First-principles data

When Ru substituting for Ir (site 1 of 3) in La2Ir4InGa3 (P-4m2) (25% Ru) is calculated with OFR2, the electronic density of states near the Fermi level (within about 0.4 eV) is 0.518 states/eV per atom.

When HfTi6SiC4 (P-6m2, hexagonal) is calculated with DFT-HSE06, the electronic density of states near the Fermi level (within about 0.4 eV) is 0.320 states/eV per atom.

We ran DFT-r2SCAN on the (110) face of Ir4CuAl5 (P4/mmm, tetragonal) (8.4 Å thick film) and found that its surface formation energy is 1.93 J m-2.

When Ti substituting for V in LaVO4 (P21/c) (1 in 4) is calculated with r²SCAN+D3(BJ)-ATM, the total spin moment per cell is 1 Bohr magnetons and the highest spin magnetic moment among all atomic sites is 0.618 Bohr magnetons.

When RhPtAl2 (P4/mmm, tetragonal) is calculated with DFT-PBEsol, the mean atomic volume is 13.7 Å³ per atom.

We ran DFT-r2SCAN on Li replacing Ga (Li_Ga) in V6IrGa (Pm-3, cubic) (substitution level 1/4) and found that its lattice constant a is 4.746 Å, its mean dopant–neighbour distance over the 12 closest atoms is 2.663 Å and its relative variation of the volume per atom is -0.321 %.

When Sr8Cd2In2SnSi3 (Fmm2, orthorhombic) is calculated with DFT-r2SCAN, the mean atomic volume is 32.9 Å³ per atom.

We ran SevenNet-0 (machine-learned potential) on a neutral Zn vacancy in LuCuZnAs2 (P3m1) (30-atom cell, from the pure elements) and found that its ΔE_f is 0.88 eV.

We ran r²SCAN+SOC on a neutral vacant Pd site (Va_Pd) in Pt2Pd (I4/mmm, tetragonal) (27 atoms per supercell) and found that its electronic density of states near the Fermi level (within about 0.4 eV) is 1.343 states/eV per atom.

When the (010) surface of MgInBi (Pnma) (10.0 Å film) is calculated with DFT-HSE06 (remark: doubtful: it includes the strain energy of another functional's geometry), the surface formation energy is 0.44 J m-2.

When the (100) face of BaAg2BiAs (P4/nmm, tetragonal) (7.0 Å thick film) is calculated with DFT-HSE06 (remark: doubtful: it includes the strain energy of another functional's geometry), the surface formation energy is 0.58 J m-2.

When the (100) face of Pt2NiCu3 (C2/m, monoclinic) (11.7 Å thick film) is calculated with HSE12s, the computed E_gap is 0.00 eV.

When NbMoN2 (P6_3/mmc, hexagonal) is calculated with DFT-HSE06, the electronic density of states near the Fermi level (within about 0.4 eV) is 0.208 states/eV per atom.

When Mn replacing Ru (Mn_Ru) (6-fold site) in Sc4Ru7Ge6 (Im-3m, cubic) (substitution level 1/14) is calculated with MVS (remark: doubtful), the total spin moment per cell is 0.668 Bohr magnetons.

We ran DFT-r2SCAN on SrCaCo4B4 (F222, orthorhombic) and found that its formation energy per atom is -0.26 eV atom⁻¹.

We ran DFT-PBEsol on RbLiWO4 (I-4, tetragonal) and found that its single-crystal elastic constant C33 is 22.93 GPa, its single-crystal elastic constant C44 is 7.10 GPa, its ν (Hill average) is 0.280, its polycrystalline longitudinal elastic wave velocity v_l is 2.844 km s⁻¹, its shear sound speed (polycrystalline) is 1.572 km s⁻¹ and its θ_D from elastic constants is 196.9 K.

We ran DFT-r2SCAN on neutral antisite La on the Ca sublattice (La_Ca) (site 1 of 2) in Ca3Mg4La (P4/mmm, tetragonal) (32 atoms per supercell) and found that its electronic density of states near the Fermi level (within about 0.4 eV) is 0.882 states/eV per atom.

When S replacing Cl (S_Cl) (site 2 of 2) in RbCl (R3m, rhombohedral) (12.5% S-doped) is calculated with LAK, the total spin moment per cell is 1 Bohr magnetons.

We ran DFT (LDA) on Sn substituting for Ti (site 1 of 6) in Ti6V2CN3 (Cm) (1 in 18) and found that its electronic density of states near the Fermi level (within about 0.4 eV) is 0.648 states/eV per atom.

We ran mBEEF on Sr2SnO4 (Fddd, orthorhombic) and found that its mean atomic volume is 18.0 Å³ per atom.

We ran MS1 on Mg2BiN (R-3m, rhombohedral) and found that its electronic density of states near the Fermi level (within about 0.2 eV) is 0.139 states/eV per atom.

When the (11-20) face of RbNdS2 (R-3m, rhombohedral) (4.1 Å thick film) is calculated with PBEsol+SOC, the magnetic moment is 0.74 Bohr magnetons per atom.

When the (010) face of ZrMnP (Pnma, orthorhombic) (3.6 Å thick film) is calculated with PBEsol+DMFT, the maximum long-time d-shell magnetic moment in the paramagnetic phase is 2.275 Bohr magnetons and the instantaneous d-shell moment (maximum over sites) is 2.817 Bohr magnetons.

Experiment gives bulk CeNbO4 (monoclinic fergusonite, C2/c) a band gap of 3.25 eV (powder, 300 K, diffuse reflectance). When the (001) surface of CeNbO4 (I41/a) (11.2 Å film) is calculated with DFT-PBEsol, the computed E_gap is 0.00 eV.